Compound	Space group	System	Functional	Result	expt.
half-Heusler ZrCoSb	F$\bar{4}$3m	-	perturbation theory (r2SCAN)	electronic permittivity, as AMSET was given it 17.0	-
BaZn2O3	Cmc21	-	BSE on r2SCAN	linear dichroism of the O K edge 0.97 Mb; depth of the O K edge's first peak under the conduction band by the Bethe-Salpeter equation -1.2 eV	-
Lu2AsTe	R-3m	-	r²SCAN	root-mean-square Fermi velocity 6.77 10⁵ m/s; plasma frequency along a 4.59 eV; plasma frequency along b 4.59 eV; plasma frequency along c 3.12 eV	-
monoclinic HgSc2O4(100) surface	#12	-	r²SCAN	surface energy 0.58 J/m²	-
YPd2Al3	P6/mmm	(11-20) surface	r²SCAN	work function 4.22 eV	-
Nb2CP	P63/mmc	-	r²SCAN	volume 13.7 Å³ per atom	-
CdZn$_{4}$Se$_{4}$S(100) slab	Imm2	-	r²SCAN	surface energy 0.42 J/m²	-
Ti$_{3}$GeO$_{8}$	C222	-	r2SCANh	static dielectric constant 25.9	-
chalcopyrite silver aluminium diselenide	-	-	Meep, on r2SCAN+rVV10 with the gap of HSE06	wire-grid extinction ratio at 193 nm 33.5 dB; wire-grid transmittance at 193 nm 25 %	-
tetragonal Ag2HgSnTe4	#82	-	HSEsol	formation energy -0.22 eV per atom	-
In$_{3}$Se$_{2}$S$_{2}$	C2/m	-	r2SCAN with the coupling to phonons	Sommerfeld coefficient γ in r2SCAN, with any correction for spin-orbit coupling 4.76 mJ/(mol K²)	-
stannic sulfide	Fd$\bar{3}$m	-	Boltzmann equation in r2SCAN	ratio of the best direction's lattice thermal conductivity to the worst's at 300 K by the Boltzmann equation in r2SCAN 1.00; lattice thermal conductivity in its worst direction at 300 K by the Boltzmann equation in r2SCAN 6.50 W/(m K); mean width of the phonons, as a share of their frequency, in r2SCAN at 300 K 1.9 %; mean lattice thermal conductivity at 300 K by the Boltzmann equation in r2SCAN 6.50 W/(m K)	SnS2 (P-3m1): thermal conductivity 3.45 W/(m K) (nanostructure, 16 nm, in the basal plane, 295 K, microfabricated thermoelectric measurement platform)